DFT results

Measurements on unstrained AgAlO2 (Pna21) find a band gap of 2.8 eV (powder). With DFT (PBE), we obtain for 2H delafossite silver aluminate ((0001) plane strained biaxially by +4.5%, remaining dimensions unchanged) a theoretical VBM–CBM gap of 1.49 eV.

With PBE+D3(BJ), we obtain for W3TiS7Se (P3m1) a volume per atom of 17.8 Å3/atom.

Calculations on ZnPbTe2 (P-4m2) with DFT (PBEsol) yield a lowest optical-branch frequency at the BZ center (negative for an imaginary mode) of 30.19 cm⁻¹.

With DFT-LDA, we obtain for AlScBN3 (P-3m1) a N(E) within ~0.4 eV of EF of 0.399 states/eV per atom.

With PBE+D3(BJ), we obtain for In3GaSe4 (P3m1) (+0.5% biaxial strain in the (11-20) plane) a length of lattice vector a of 3.975 Å, a cell parameter along the c axis of 16.68 Å, a crystal density of 5.332 g/cm^3, an average nearest-neighbor distance of 2.618 Å, a shortest center-to-vertex distance in the Se coordination polyhedron of 2.539 Å and a maximum first-shell Se–neighbour separation r_max of 2.649 Å.

Measurements on unstrained YbSe (Fm-3m) find a volume of 26.09 Å³/atom (diffraction). Calculations on rock-salt ytterbium monoselenide (+1% (001) biaxial strain) with TPSS yield a volume per atom of 26.0 Å3/atom.

In the lab, MoO3 (Pnma) shows a volume of 12.69 Å³/atom (diffraction). Calculations on molybdenum trioxide-II with DFT-LDA yield a volume per atom of 11.9 Å3/atom.

Calculations on PtHfS4 (P2/m) with WC yield a harmonic average of the effective mass of holes over crystal directions of 0.588 mₑ.

Calculations on Zr3Si (P42/n) with DFT (PBEsol) yield a volume per atom of 20.0 Å3/atom.

Measurements on unstrained WCoBa2O6 (Fm-3m) find a saturation moment per atom of 0.21 μB (in a saturating field, 1.6 K, pulsed-field magnetization). With DFT (PBE), we obtain for double perovskite WCoBa2O6 (+1.5% (001) biaxial strain) a magnetic moment of 0.30 μB/atom.

Calculations on TiHfSi2 (P21/m) (under uniaxial strain of +2% in the [010] direction) with DFT (PBE) yield a theoretical VBM–CBM gap of 0.00 eV.

With vdW-DF, we obtain for Sn2Si (Imma) (under uniaxial strain of +1% in the [010] direction) a volume per atom of 32.8 Å3/atom.

Calculations on Ti2GeO6 (C2) with DFT (PBEsol) (remark: doubtful) yield a volume per atom of 17.1 Å3/atom.

With DFT (PBE), we obtain for ZrHf3N2 (Amm2) (under uniaxial strain of +2.4% in the [001] direction) a N(E) within ~0.2 eV of EF of 0.434 states/eV per atom.

With DFT (PBE), we obtain for Sc2Mg3N4 (C2/c) a volume per atom of 12.8 Å3/atom.

With DFT (PBE), we obtain for GeAs2STe3 (Imm2) (under an applied pressure of 2 GPa) a theoretical VBM–CBM gap of 0.00 eV.